compound & space group & case & method & remark & result & experiment \\
\hline
PbO & - & Al incorporated on the Pb sublattice in a sheet, 25% Al doping & PBE+D3(BJ) & - & total spin moment m$_{s}$ of the cell 1 μB; highest spin moment of any atom 0.152 μB & - \\
ScGaN$_{2}$ & P3m1, #156 & - & r²SCAN & - & E$_{form}$ -1.22 eV/atom & - \\
TiVO$_{4}$(010) surface & Pmn2$_{1}$, #31 & t$_{film}$ = 11.1 Å & MACE-MPA-0+D3(BJ) (machine-learned potential) & - & E$_{surf}$ 0.91 J/m2 & - \\
Zr$_{2}$AlC MAX phase & P6$_{3}$/mmc, #194 & neutral Al vacancy, 32-atom cell, μ$_{i}$ = μ$_{i}$(pure element) & r²SCAN & - & formation energy E$_{f}$ 2.54 eV & - \\
TlGaSSe & - & neutral S antisite on the Se site in a sheet, 36 atoms/cell & GGA-PBE & doubtful & EA 4.84 eV & - \\
rutile GeO$_{2}$(101) surface & P4$_{2}$/mnm, #136 & t$_{film}$ = 9.7 Å & HSE06@PBE & - & EA 5.32 eV & - \\
In2GaAl2As5 & R3m & (11-20) surface, 8.3 Å film & GGA-PBEsol & - & EA 4.08 eV & - \\
MgZn$_{4}$SSe$_{4}$ & R3m, #160 & - & PET-OMat-S+D3(BJ) (machine-learned potential) & - & cell volume per atom 22.6 Å^3/atom & - \\
LuNi$_{2}$B$_{2}$C & I4/mmm, #139 & Al incorporated on the Ni sublattice, 25% Al doping & GGA-PBEsol & - & density of electronic states g(E) within roughly 0.4 eV on either side of the Fermi level 0.352 states/eV per atom & - \\
Sn & P63/mmc & (0001) surface, 15.3 Å film, hydrogen-capped & RPBE & doubtful & density of electronic states g(E) within roughly 0.2 eV on either side of the Fermi level 0.023 states/eV per atom & - \\
In3Al3P2Sb4 & P3m1 & - & PET-OMat-S (machine-learned potential) & - & compression modulus 47 GPa & - \\
Mg$_{2}$Hf$_{2}$ZrTiO$_{10}$ & Cm, #8 & - & MACE-MPA-0 (machine-learned potential) & - & Hill-averaged shear modulus G$_{H}$ 60.11 GPa; Young's modulus E in the Hill approximation 156.8 GPa; highest zone-center phonon frequency of the computed cell 686.0 cm⁻¹; alloy formation enthalpy from the Amm2 parent compounds MgHfTiO$_{5}$ and MgHfZrO$_{5}$ 3.037 meV/atom; VRH Poisson's ratio 0.304; v$_{L}$ (polycrystal) 6.214 km s⁻¹ & - \\
PtNiCuAl2 & P3m1 & - & GGA-PBEsol & - & a-axis lattice constant 4.057 Å; c-axis length 5.010 Å & - \\
KPbP & Imma, #74 & - & LDA & - & highest zone-center phonon frequency of the computed cell 166.5 cm⁻¹ & - \\
WMo$_{3}$N$_{4}$ & Fmm2, #42 & - & AM05 & - & density of electronic states g(E) within roughly 0.4 eV on either side of the Fermi level 0.527 states/eV per atom & - \\
3C-SiC(110) surface & F$\bar{4}$3m, #216 & H-terminated 10.8 Å slab & LDA & - & EA 3.51 eV & - \\
GaAlSb2 & P3m1 & Si substituting for Ga (site 1 of 3), 11.1% Si & LDA & - & a-axis lattice constant 4.311 Å; c-axis length 21.13 Å; ⟨d$_{NN}$⟩ (dopant site, 4-fold coordination) 2.627 Å; ΔV$_{atom}$/V$_{atom}$ 0.220 % & - \\
CsCl-type IrGa & Pm-3m & - & GGA-PBEsol & - & a-axis lattice constant 3.021 Å & a = 3.004 Å (diffraction) \\
3R-TaS$_{2}$ & - & 2D form, thickness of 4 layers & r2SCAN+D3(BJ) & - & cleavage energy E$_{cl}$ 0.47 J/m2 & - \\
InGa3AsPSb2 & Cm & (010) surface, 6.3 Å film & r²SCAN & - & valence band maximum below the vacuum level 5.04 eV & - \\
ScInGa$_{2}$O$_{6}$ & R3, #146 & - & rSCAN & - & calculated E$_{g}$ 3.46 eV & - \\
hexagonal La2O2S & P-3m1 & (11-20) surface, 8.0 Å film & GGA-PBEsol & - & valence band maximum below the vacuum level 4.23 eV & - \\
W$_{3}$MoSi$_{8}$(010) surface & Immm, #71 & t$_{film}$ = 7.9 Å & PET-MAD-S 1.6 (machine-learned potential) & - & E$_{surf}$ 2.14 J/m2 & - \\
BaSrTiVO6 & Pmmm & - & GGA-PBE & - & cell volume per atom 12.3 Å^3/atom & - \\
Ru$_{2}$Co$_{3}$Si$_{5}$(110) surface & P4/mmm, #123 & t$_{film}$ = 4.1 Å & GGA-PBEsol & - & E$_{surf}$ 1.60 J/m2 & - \\
Pt & - & - & GGA-PBEsol & - & cell volume per atom 15.0 Å^3/atom & volume = 15.09 Å³/atom (diffraction) \\
Pt$_{2}$Co$_{5}$Ni & Immm, #71 & - & GGA-PBEsol & - & average bond length from Co to its 12 closest atoms 2.555 Å & - \\
InAlNSb & P3m1, #156 & - & CHGNet 0.3.0 (machine-learned potential) & - & cell volume per atom 21.8 Å^3/atom & - \\
2H-MoSe$_{2}$ & - & neutral native Se interstitial, 24 atoms/cell & rev-vdW-DF2 & doubtful & total spin moment m$_{s}$ of the cell 0.215 μB; highest spin moment of any atom 0.064 μB & - \\
In2GaN3 & P3m1 & Mg substituting for In (site 2 of 2), 25% Mg & r²SCAN & - & a-axis lattice constant 3.370 Å; c-axis length 8.419 Å; ⟨d$_{NN}$⟩ (dopant site, 4-fold coordination) 2.099 Å; ΔV$_{atom}$/V$_{atom}$ -2.672 % & - \\
Ir$_{2}$Ni & - & (0001)-oriented film, film thickness ~13 Å, {111}-oriented with respect to the parent cubic axes, Pd in place of the outermost Ir & GGA-PBE & - & average nearest-neighbor distance ⟨d$_{NN}$⟩ 2.591 Å; thickness t measured between outermost atomic centres 10.57 Å; minimum distance d$_{min}$ from a substitution site to any atom in the rest of the slab 2.630 Å & - \\
AgLi$_{3}$PCl & R3m, no. 160 & (11-20) surface, 10.6 Å thick layer & GGA-PBEsol & - & EA 2.93 eV & - \\